Calculated properties

cubic ordered Mg0.75Cd0.25S (P-43m) by DFT (r2SCAN) → lowest optical phonon at the zone centre (negative if imaginary) 82.86 cm⁻¹, mean lattice thermal conductivity at 300 K 12.53 W/(m K), mean lattice thermal conductivity at 300 K with a single isotope of each element 12.98 W/(m K)
Y4OS3 (Cmmm) by DFT-PBEsol → formation energy -2.26 eV/atom
kotulskite (palladium monotelluride), +1% biaxial strain in the (0001) plane by DFT-PBEsol → lowest optical phonon at the zone centre (negative if imaginary) 67.15 cm⁻¹
orthorhombic Fe5Ga (Cmmm) by DFT (r2SCAN) → density of states within about 0.2 eV of the Fermi level 0.532 states/eV per atom, spin polarisation near the Fermi level -33.63 %, largest spin moment on one atom 2.817 μB
monoclinic Pt3Ag (C2/m) by PET-OMAD-S (machine-learned potential) → volume 15.3 Å³/atom; vs experiment: Pt3Ag (Pm-3m): volume = 14.83 Å³/atom (diffraction)
BaLi2AgZn (I4mm) by hybrid DFT (HSE06) (remark: without LO-TO splitting) → highest zone-center phonon frequency 271 cm-1
BeS (P42/mnm), +1% uniaxial strain along [001], other dimensions held by SevenNet-l3i5 (machine-learned potential) → energy relative to the unstrained cell 0.846 meV/atom, uniaxial stress, positive in tension 1.779 GPa
orthorhombic YScN2 (Pmmn), +1.5% biaxial strain in the (001) plane, other dimensions held by rSCAN → calculated smallest direct gap 0.469 eV